Simulation summary

1. ZrCuGa5 [P4/mmm]: PET-OMat-S (machine-learned potential) average volume per atom 17 Å3/atom
2. tetragonal LiAg2SbS4 [I-4, tetragonal], [110] axis strained uniaxially by -0.5%: HSE06 average volume per atom 24 Å3/atom
3. monoclinic Li4TiSnO6 [C2/m, monoclinic]: SevenNet-0 (machine-learned potential) average volume per atom 10 Å3/atom
4. LaHgAsO [P4/nmm]: r2SCAN average volume per atom 21 Å3/atom
5. orthorhombic YPd3Au2 [Cmmm, orthorhombic]: HSE06 average volume per atom 19 Å3/atom
6. monoclinic ordered In0.75Ga0.25P0.75As0.25 [Pm, monoclinic]: PET-OMAD-S+D3(BJ) (machine-learned potential) average volume per atom 24 Å3/atom
7. cubic Mg2AlNbO6 [Fm-3m, cubic]: AM05 average volume per atom 11 Å3/atom
8. hexagonal HfCuSn [P6_3mc, hexagonal], [1-100] axis strained uniaxially by -2%: r2SCAN average volume per atom 18 Å3/atom
9. CaCuPtSi2 [I-4m2], -1.2% biaxial strain in the (001) plane: HSEsol average volume per atom 16 Å3/atom
10. monoclinic TaGaB [P2_1/m, monoclinic]: HSE06 average volume per atom 13 Å3/atom
11. orthorhombic ordered Mg0.2Hg0.4Zn0.4S [Imm2, orthorhombic]: SCAN+rVV10 average volume per atom 22 Å3/atom
12. monoclinic GaGe3C3N [Pm, monoclinic]: LDA average volume per atom 11 Å3/atom
13. tetragonal mercury sulfide (HgS) [P4_2/mnm, tetragonal]: PBEsol+D3 average volume per atom 26 Å3/atom; vs experiment: HgS (F-43m): volume = 25.05 Å³/atom (diffraction)
14. hexagonal IrPb [P6_3/mmc, hexagonal]: AM05 average volume per atom 21 Å3/atom; vs experiment: volume = 19.21 Å³/atom (diffraction)
15. AlTe [R3m]: LDA average volume per atom 30 Å3/atom
16. orthorhombic FePt5 [Cmmm, orthorhombic]: r2SCAN average volume per atom 15 Å3/atom
17. tetragonal MgLi2SiTe4 [I-42m, tetragonal], [100] axis strained uniaxially by +2%: r²SCAN+SOC average volume per atom 31 Å3/atom
18. OsRuSe4 [P21/c]: PET-OMAD-S (machine-learned potential) average volume per atom 17 Å3/atom
19. CrB-type YGe, [100] axis strained uniaxially by -3.6%: PET-OMat-S (machine-learned potential) average volume per atom 23 Å3/atom
20. trigonal PbInFeF6 [P3m1, trigonal]: SevenNet-0 (machine-learned potential) average volume per atom 17 Å3/atom
21. rhombohedral ordered CdS0.25Te0.75 [R3m, rhombohedral]: optPBE-vdW average volume per atom 34 Å3/atom
22. TiSn2S4Se2 [P-3m1]: vdW-DF3-opt1 average volume per atom 22 Å3/atom
23. cubic TiNbMoCu [F-43m, cubic], (001) biaxial strain, ε = +0.5%: HSE06 average volume per atom 16 Å3/atom
24. monoclinic rubidium hydrosulfide (RbHS) [P2_1/m, monoclinic]: LDA average volume per atom 24 Å3/atom
25. tetragonal Ba4Hf3SnO12 [P4/mmm, tetragonal]: SevenNet-l3i5 (machine-learned potential) average volume per atom 15 Å3/atom
26. trigonal ordered W0.25Mo0.75S0.25Se1.75 [P3m1, trigonal], external pressure of 4.5 GPa: HSE06+D3(BJ) average volume per atom 18 Å3/atom
27. monoclinic RbVBr6 [C2/m, monoclinic]: PBEsol average volume per atom 32 Å3/atom
28. rhombohedral LiScSn2O6 [R3, rhombohedral], [0001] axis strained uniaxially by -1.2%: rigid-ion Morse (force field) average volume per atom 11 Å3/atom
29. NaLiH4O2BrI [Pm], at 8 GPa: PBEsol average volume per atom 12 Å3/atom
30. tetragonal CuYTe2 [I-42d, tetragonal]: r2SCAN average volume per atom 33 Å3/atom
31. hexagonal Zr4GaO2S [P-6m2, hexagonal]: r2SCAN average volume per atom 15 Å3/atom
32. tetragonal ScSbSe [P4/nmm, tetragonal]: PBEsol average volume per atom 23 Å3/atom